First-principles data

Crystal, Symmetry, Case, Method, Remark, Result, experiment
tetragonal Rb₂SeCl₄IBr, I4mm, +0.75% shear strain between [100] and [001], GGA-PBEsol, without LO-TO splitting, highest Γ-point phonon frequency 264 cm^-1, -
M-type LuTaO4, C2/c, -1% uniaxial strain along [001], r²SCAN, -, lowest Γ-point phonon frequency excluding acoustic modes (imaginary reported as negative) 103.7 cm^-1; mean electronic dielectric constant ε∞ 4.407; long-wavelength refractive index n∞ averaged over polarisation directions 2.099, "unstrained LuTaO4 (M'-type fergusonite, P2/a, P2/c): electronic permittivity = 4.18 (ceramic, 300 K, infrared reflectivity fit)"
orthorhombic ordered InSe₀.₅S₀.₅, Pmn2₁, -, DD-r2SCANH, -, calculated band gap Eg 2.10 eV, -
Nb4Pt, Fmmm, -, HSE, -, V/N 17.2 Å³ per atom, -